Computed values

crystal	symmetry	case	method	remark	result	lab value
TiVS3Se	P3m1, no. 156	fixed TiMoS3Se cell	DFT (LDA)	-	D(E) averaged from about 0.2 eV below to about 0.2 eV above EF 0.687 states/eV per atom; maximum atom-resolved spin moment 0.001 Bohr magnetons; DOS spin polarization near EF -13.58 %	-
In2GaAlO6	P-6m2, no. 187	under biaxial strain of +2% in the (11-20) plane, other dimensions fixed	HSE06@PBE	-	calculated Eg (direct) 3.400 eV	-
Pb2TiNbO6	P4/mmm, no. 123	-	PW91	doubtful: it includes the strain energy of another functional's geometry	ΔEf -2.25 eV atom⁻¹	-
Na2CrO2	Immm, no. 71	-	SevenNet-l3i5 (machine-learned potential)	-	softest optical mode frequency at q = 0 (negative if unstable) 149.9 1/cm	-
In2Ga2AlAs5	R3m, no. 160	ordered, space group R3m, 29% unlike pairs	DFT (PBEsol)	-	unit cell dimension a 4.125 angstrom; unit-cell parameter c 50.57 angstrom; ρ 5.151 g cm⁻³; mean NN distance 2.484 angstrom	-
CdZnTe2	P3m1, no. 156	(0001) plane strained biaxially by -1.6%	DFT (PBE)	without LO-TO splitting	ω_max(Γ) 166 1/cm	-
Pd6Ge2Si	P-62m, no. 189	(0001) plane strained biaxially by +2.4%	DFT (PBE)	-	volume 15.1 Å³/atom	-
GeSiS2Se2	C2, no. 5	-	PET-OMat-S (machine-learned potential)	doubtful: it relaxed to a cell whose proportions differ from the given one's by over 8%	ΔEf -0.41 eV atom⁻¹	-
TaPbSe2	P-6m2, no. 187	-	DFT (PBE)	-	unit cell dimension a 3.481 angstrom; unit-cell parameter c 9.507 angstrom; ρ 9.089 g cm⁻³; mean NN distance 2.729 angstrom	a = 3.447, c = 9.353 Å (295 K, powder X-ray diffraction)
La2S2Te	I4/mmm	at 6 GPa	DFT (PBEsol)	doubtful	average electron effective mass 0.41 m_e	-
W4S5Se3	P3m1, no. 156	(0001) plane strained biaxially by -3%	PBE+D3(BJ)	-	direction-averaged hole mass mh (harmonic mean) 1.382 m_e; elastic strain energy 30.26 meV per atom; ⟨σ∥⟩ (tension positive) -9.251 GPa	-
TaNbSe2S2I4	-	nanosheet	DFT (PBE)	doubtful	direction-averaged hole mass mh (harmonic mean) 1.472 m_e	-
In2AsSb	C222	-0.5% uniaxial strain along [100]	PET-OMat-S (machine-learned potential)	-	elastic strain energy 0.300 meV per atom; tension-positive uniaxial stress -0.746 GPa	-
Al2AsSb	Pmm2, no. 25	-	DFT (r2SCAN)	-	direction-averaged hole mass mh (harmonic mean) 0.236 m_e	-
silica (SiO2)	Pna2_1, no. 33	ε_[001] = +1.5%, uniaxial	MACE-MPA-0 (machine-learned potential)	-	volume 15.9 Å³/atom	unstrained SiO2 (P3221): volume 12.54 Å³/atom (diffraction)
Sc2CoSiN4	P-6m2	-	PW91	-	net magnetization 0.17 μB/atom	-